First-principles data

tetragonal CaPbP₂ (calcium lead phosphide) in I-42d by r²SCAN -> mean atomic volume 29.3 A^3/atom
orthorhombic BAl₂PSb₂ in Imm2 by r²SCAN -> mean atomic volume 22.4 A^3/atom
triclinic K₂InGaS₄ (potassium indium gallium sulfide) in P1, 2 + 2 superlattice by r²SCAN -> mean atomic volume 32.1 A^3/atom
tetragonal W₂RuAg intermetallic in P4/mmm by GGA-PBEsol -> mean atomic volume 15.0 A^3/atom
tetragonal ordered KBr₀.₅Cl₀.₅ in P4/mmm, 1 + 1 superlattice by AM05 -> mean atomic volume 34.7 A^3/atom
BaMg3Ag2 in P6/mmm by GGA-PBEsol -> mean atomic volume 24.6 A^3/atom
monoclinic Ir₃NiAu intermetallic in P2/c, 2 + 2 superlattice by GGA-PBEsol -> mean atomic volume 14.0 A^3/atom
rhombohedral NbS₂H in R3m by HSE06+D3(BJ) -> mean atomic volume 14.0 A^3/atom
hexagonal InSnCu₂ intermetallic in P-6m2, 1 + 1 superlattice by GGA-PBEsol -> mean atomic volume 18.1 A^3/atom
hexagonal CuNi intermetallic in P-6m2, 1 + 1 superlattice by LDA -> mean atomic volume 10.4 A^3/atom
hexagonal Ru₃Ir intermetallic in P6₃/mmc by PET-OMAD-S (machine-learned potential) -> mean atomic volume 13.5 A^3/atom
monoclinic ordered GaP₀.₅Sb₀.₅ in C2/m by GGA-PBEsol -> mean atomic volume 19.7 A^3/atom
RbKBa2P2 in P-4m2, 2 + 2 superlattice by r²SCAN -> mean atomic volume 38.2 A^3/atom
orthorhombic ordered Al₀.₅In₀.₅B₂ in Pmma, 2 + 2 superlattice by GGA-PBEsol -> mean atomic volume 10.0 A^3/atom
orthorhombic HfZrNi₄Si₄ (hafnium zirconium nickel silicide) in Cmme, 2 + 2 superlattice by GGA-PBEsol -> mean atomic volume 13.3 A^3/atom
ScRuGa in Imma by HSE -> mean atomic volume 16.4 A^3/atom
CuAu-type PtNi by GGA-PBEsol -> mean atomic volume 12.8 A^3/atom
tetragonal TiTaCu intermetallic in P4/nmm by r²SCAN -> mean atomic volume 15.5 A^3/atom
trigonal Ni₂Sn₂Al intermetallic in P-3m1 by PET-OMat-S (machine-learned potential) -> mean atomic volume 17.2 A^3/atom
rhombohedral CdZn₅S₆ (cadmium zinc sulfide) in R3 by GGA-PBEsol -> mean atomic volume 20.0 A^3/atom
tetragonal ordered Mg₀.₅Zn₀.₅Se in P-42₁m, 2 + 2 superlattice by GGA-PBEsol -> mean atomic volume 25.4 A^3/atom
hexagonal SrHgBi intermetallic in P6₃mc by PET-MAD-S 1.6 (machine-learned potential) (remark: doubtful: it relaxed to a cell whose proportions differ from the given one's by over 8%) -> mean atomic volume 32.6 A^3/atom
1T-SnSe2 in P-3m1 by LDA -> mean atomic volume 24.6 A^3/atom; vs measured: volume = 25.64 Å³/atom (diffraction)
TaPdPtNi in P4/mmm, 2 + 2 superlattice by r²SCAN -> mean atomic volume 14.4 A^3/atom
monoclinic PbCaLi₄P₂H₂ in C2/m, 2 + 2 superlattice by SevenNet-0 (machine-learned potential) -> mean atomic volume 15.8 A^3/atom
Ga2SeS in P63mc by HSE06+D3 -> mean atomic volume 23.6 A^3/atom
tetragonal In₂Cu₂Au₂NiCo in P-4m2, 1 + 1 superlattice by GGA-PBEsol (remark: not the ground state) -> mean atomic volume 14.5 A^3/atom
cubic antiperovskite SnCa₃O by HSE -> mean atomic volume 22.6 A^3/atom; vs measured: volume = 22.59 Å³/atom (diffraction)
tetragonal ordered Cd₀.₅Hg₀.₅S in P4/mmm, 3 + 3 superlattice by GGA-PBEsol -> mean atomic volume 20.1 A^3/atom
tetragonal Co₂Ir₂SiGe in P4mm, 1 + 1 superlattice by PET-OMat-S (machine-learned potential) -> mean atomic volume 13.1 A^3/atom
orthorhombic ordered AlSe₀.₅S₀.₅ in Cmmm, 3 + 3 superlattice by HSE -> mean atomic volume 18.6 A^3/atom
wurtzite GaAs in P6₃mc by LDA -> mean atomic volume 22.3 A^3/atom; vs measured: GaAs (F-43m): volume = 22.59 Å³/atom (diffraction)